Computed values

crystal & space group & case & observed & functional & remark & result \\
\hline
Sr$_2$AlNbO$_6$ & I4/m & -1.2% uniaxial strain parallel to [110] & - & DSH+SOC & - & computed smallest direct gap 5.803 eV \\
In$_3$AlAs$_4$ & R3m & +1.6% uniaxial strain parallel to [11$\bar{2}$0] & - & hybrid DFT (HSE06) & - & computed smallest direct gap 0.719 eV; strain energy per atom 1.842 meV per atom; longitudinal stress in uniaxial tension (+) or compression (−) 1.358 GPa \\
InVO$_4$-V & - & ε$_{biax}$ = +3% in the (001) plane, all other strains zero & - & DFT-PBEsol & - & computed smallest direct gap 1.612 eV \\
InGaAlN$_3$ & P3m1 & uniaxially strained by +2% along [0001], zero transverse strain & - & r2SCANh & - & computed smallest direct gap 1.682 eV \\
LiBaOH & P4/nmm & - & - & DFT (r2SCAN) & - & computed smallest direct gap 2.760 eV \\
NaLiAu2Pb2Te4 & P2 & -3% uniaxial strain along [100] & - & hybrid DFT (HSE06) & - & computed smallest direct gap 1.952 eV; strain energy per atom 2.566 meV per atom; longitudinal stress in uniaxial tension (+) or compression (−) -0.852 GPa \\
KSrRhF$_6$ & P312 & (11$\bar{2}$0) in-plane biaxial strain of +1% & - & OFR2 & - & computed smallest direct gap 2.214 eV \\
Ge$_3$N$_2$O$_3$ & Cmcm & - & - & HLE16 & - & computed smallest direct gap 1.979 eV \\
BiO2 & C2/c & +3% uniaxial strain along [001] & unstrained BiO2 (C2/c): optical gap = 2.0 eV (at an unstated temperature) & HISS & - & computed smallest direct gap 3.096 eV; strain energy per atom 1.765 meV per atom; longitudinal stress in uniaxial tension (+) or compression (−) 0.944 GPa \\
Ti$_2$CN$_4$ & P$\bar{3}$m1 & same cell size and shape as Hf$_2$CN$_4$ & - & QSGW & - & computed smallest direct gap 2.805 eV \\
BiTeF & P6$_3$mc & - & - & hybrid DFT (HSE06) & - & computed smallest direct gap 2.209 eV \\
beta-BeO & - & +0.5% uniaxial strain parallel to [001] & unstrained BeO (P63mc): band gap = 10.59 eV (ground-state structure, not zinc-blende) & DFT-PBEsol & - & computed smallest direct gap 7.190 eV \\
ScGaAl$_2$N$_4$ & Cm & - & - & DFT-PBEsol & - & computed smallest direct gap 3.239 eV \\
YGaCO & R$\bar{3}$m & -3% uniaxial strain parallel to [1$\bar{1}$00] & - & DFT-PBEsol & - & computed smallest direct gap 1.540 eV \\
Rb4MgP2 & R-3m & - & - & HISS & - & computed smallest direct gap 1.421 eV \\
MgPbPAs & I2$_1$2$_1$2$_1$ & - & - & TASK & - & computed smallest direct gap 0.930 eV \\
Pb$_4$SnTe$_5$ & I4/mmm & - & Pb0.8Sn0.2Te (alloy, Fm-3m): band gap = 0.21 eV (300 K, p-type, electrolyte contact, near-surface region, capacitance-voltage extrapolation) & rMGGAC & - & computed smallest direct gap 0.922 eV \\
KBiTe$_2$ & R$\bar{3}$m & - & - & hybrid DFT (HSE06) & - & computed smallest direct gap 1.849 eV \\
Cd$_2$Sn$_2$As$_2$BiSb & C2 & +1.2% uniaxial strain parallel to [100] & - & hybrid DFT (HSE06) & doubtful: the gap is so narrow that the bands may be crossed or inverted & computed smallest direct gap 0.109 eV \\
CdSiN$_2$ & I$\bar{4}$2d & (001) in-plane biaxial strain of +2.4% & - & hybrid DFT (HSE06) & - & computed smallest direct gap 3.498 eV; strain energy per atom 8.817 meV per atom; mean biaxial stress (tension positive) 4.924 GPa \\
Hg$_3$ZnSTe$_3$ & R3m & ε$_{biax}$ = +2.4% in the (11$\bar{2}$0) plane, all other strains zero & - & HISS & - & computed smallest direct gap 0.664 eV; strain energy per atom 11.82 meV per atom; mean biaxial stress (tension positive) 2.471 GPa \\
ScRhH$_6$ & R$\bar{3}$m & - & - & TASK & - & computed smallest direct gap 1.079 eV \\
F & R$\bar{3}$m & pressurized to 1 GPa & - & vdW-DF-cx & - & computed smallest direct gap 2.088 eV \\
CdZn3S3Te & Cm & -1.5% uniaxial strain along [100] & - & revPBE0 & - & computed smallest direct gap 1.992 eV; strain energy per atom 1.186 meV per atom; longitudinal stress in uniaxial tension (+) or compression (−) -1.046 GPa \\